Calculated properties

Crystal & Symmetry & Case & Method & Volume [Å³/atom] & experiment \\
\hline
L10 NiFe & P4/mmm & +1% equibiaxial strain in (110) & LDA & 10.6 & unstrained NiFe (P4/mmm): volume 11.49 Å³/atom (diffraction) \\
MnP-type VS & - & - & PBEsol & 13.0 & volume 14.11 Å³/atom (diffraction) \\
WMo2STe3Se2 & Cm & - & BEEF-vdW & 24.8 & - \\
Sn4PbGeSi2 & Cm & +3% equibiaxial strain in (001) & r2SCAN+SOC & 31.0 & - \\